{"formula": "hexagonal ordered Mn₅Ge₁.₅Si₁.₅", "sg": "P6̄2m", "xc": "r2SCAN meta-GGA", "maximum magnetic moment on an individual atom [μ_B]": 3.36, "J_s [T]": 1.60, "unsigned degree of spin polarisation at E_F [%]": 14, "energy of the lowest non-ferromagnetic order relative to the ferromagnetic state [meV per magnetic atom]": 47}
{"formula": "monoclinic Mn₂Au₅", "sg": "C2/m", "xc": "r2SCAN meta-GGA", "density [g/cm^3]": 15.41, "decomposition energy (negative if stable) [meV/atom]": 7, "cohesive energy (E_coh) [eV per atom]": 3.62, "electronic DOS g(E_F) [per eV per atom]": 0.25}
{"formula": "orthorhombic AlSb₃O₆", "sg": "Cmc2₁", "xc": "r2SCAN meta-GGA", "V/N [Å³/atom]": 15.8}
{"formula": "orthorhombic LaNi₄Pt", "sg": "Cmmm", "xc": "r2SCAN meta-GGA", "maximum magnetic moment on an individual atom [μ_B]": 0.56, "J_s [T]": 0.23, "unsigned degree of spin polarisation at E_F [%]": 54, "energy of the lowest non-ferromagnetic order relative to the ferromagnetic state [meV per magnetic atom]": 25}
{"formula": "Cr3AlC2", "sg": "P-6m2", "xc": "r2SCAN meta-GGA", "maximum magnetic moment on an individual atom [μ_B]": 1.85, "J_s [T]": 1.01, "unsigned degree of spin polarisation at E_F [%]": 66, "energy of the lowest non-ferromagnetic order relative to the ferromagnetic state [meV per magnetic atom]": 16}
{"formula": "orthorhombic TaNiP", "sg": "Pnma", "case": "(012) slab, ISPIN = 1", "xc": "r2SCAN meta-GGA", "work function Φ [eV]": 4.34}
{"formula": "trigonal In₃Ge₂Se₆", "sg": "P312", "case": "ISPIN = 1", "xc": "HSE06+D3", "formation energy from the elements [eV per atom]": -0.35}
{"formula": "CdGa4P4S", "sg": "R3m", "case": "(11-26) surface", "xc": "r2SCAN meta-GGA", "E_surf [J/m²]": 0.91}
{"formula": "orthorhombic La₃PbSn₆", "sg": "Cmmm", "case": "interstitial nitrogen atom", "xc": "r2SCAN meta-GGA", "E_bind (single N interstitial) [eV]": 0.04, "relaxation volume of one N interstitial [Å³]": 11.6, "M_tot(host cell + one N atom) − M_tot(host cell) [μ_B]": 0.00}
{"formula": "tetragonal Sr₂OTe", "sg": "P4/nmm", "xc": "HSE06 hybrid DFT", "calculated band gap [eV]": 2.80}
{"formula": "monoclinic Lu₁₁Y₁₂PdO₂₄(O₂)₁₂", "sg": "Cm", "xc": "r2SCAN meta-GGA", "compression modulus [GPa]": 163}
{"formula": "rhombohedral Fe₄CoGe₂", "sg": "R3̄m", "xc": "r2SCAN meta-GGA", "V/N [Å³/atom]": 12.1}
{"formula": "monoclinic ordered Sc₃Se₀.₅S₁.₅", "sg": "P2₁/m", "xc": "r2SCAN meta-GGA", "remark": "the magnetic order is undecided", "maximum magnetic moment on an individual atom [μ_B]": 0.14, "J_s [T]": 0.04, "unsigned degree of spin polarisation at E_F [%]": 15}
{"formula": "hexagonal Hf₆NiGa₂", "sg": "P6̄2m", "xc": "r²SCAN+rVV10", "V/N [Å³/atom]": 19.0}
{"formula": "Sc5Cu2", "sg": "I4/mmm", "xc": "r2SCAN meta-GGA", "modulus of rigidity (G) [GPa]": 38, "elastic modulus [GPa]": 96}
{"formula": "tetragonal LaNb₂Ge₂", "sg": "I4/mmm", "xc": "r2SCAN meta-GGA", "modulus of rigidity (G) [GPa]": 51, "elastic modulus [GPa]": 133}
{"formula": "tetragonal Pr₂HoSi₂", "sg": "P4/mbm", "case": "(100) slab", "xc": "r2SCAN meta-GGA", "work function Φ [eV]": 3.28}
{"formula": "Cs2WSe4", "sg": "Pnma", "xc": "r²SCAN+rVV10", "net magnetic moment μ [μB per atom]": 0.00}
{"formula": "tetragonal CaPb₂", "sg": "I4₁/amd", "xc": "r²SCAN+rVV10, for its lowest face", "surface energy [J/m²]": 0.52, "WF [eV]": 3.06}
{"formula": "trigonal Sn₂Sb₂Se₅", "sg": "P3̄m1", "xc": "r²SCAN+rVV10", "density [g/cm^3]": 5.96, "decomposition energy (negative if stable) [meV/atom]": 29, "cohesive energy (E_coh) [eV per atom]": 3.22}
{"formula": "ZnAs2", "sg": "P21/c", "experiment": "band gap 0.92 eV", "xc": "HSE06 hybrid DFT", "calculated direct band gap [eV]": 0.94}
{"formula": "tetragonal Mo₄N₃", "sg": "I4/mmm", "case": "(100) slab", "xc": "r2SCAN meta-GGA", "E_surf [J/m²]": 1.15}
{"formula": "rhombohedral SbSiTe₃", "sg": "R3̄", "case": "(0001) slab", "xc": "r²SCAN+rVV10", "VBM depth below vacuum [eV]": 4.95}
{"formula": "Sc5TiN6", "sg": "P-1", "case": "no spin", "xc": "r2SCAN meta-GGA", "formation energy from the elements [eV per atom]": -2.14}
{"formula": "trigonal SrPbLa₈Si₆O₂₆", "sg": "P3", "case": "(0001) slab", "xc": "r2SCAN meta-GGA", "E_surf [J/m²]": 0.97}
{"formula": "hexagonal RhB", "sg": "P6₃/mmc", "xc": "r2SCAN meta-GGA", "modulus of rigidity (G) [GPa]": 114, "elastic modulus [GPa]": 304}
{"formula": "Mg6Ni", "sg": "P-1", "case": "(101) surface, no spin", "xc": "r2SCAN meta-GGA", "E_surf [J/m²]": 0.81}
{"formula": "Zr3CuO", "sg": "Cmcm", "xc": "r²SCAN+rVV10", "modulus of rigidity (G) [GPa]": 71, "elastic modulus [GPa]": 185}
{"formula": "hexagonal LaSeF", "sg": "P6₃/mmc", "experiment": "band gap 2.81 eV (powder, diffuse reflectance)", "xc": "HSE06 hybrid DFT", "calculated band gap [eV]": 2.63}
{"formula": "orthorhombic ordered In₀.₅Ga₀.₅N", "sg": "Pna2₁", "xc": "HSE06 hybrid DFT", "bulk modulus K at the HSE06 level [GPa]": 169, "G_HSE06 [GPa]": 84, "Young's modulus E from the HSE06 hybrid functional [GPa]": 216}
{"formula": "tetragonal MgF₂", "experiment": "density 3.18 g/cm³ (Irtran 1), cohesive energy 336.82 kcal/mol (single crystal, atomization enthalpy at 298.15 K)", "xc": "r²SCAN+rVV10", "density [g/cm^3]": 3.21, "decomposition energy (negative if stable) [meV/atom]": -3810, "cohesive energy (E_coh) [eV per atom]": 5.07}
{"formula": "tetragonal La₆Sn₃O₂", "sg": "I4/mmm", "xc": "r2SCAN meta-GGA", "compression modulus [GPa]": 62}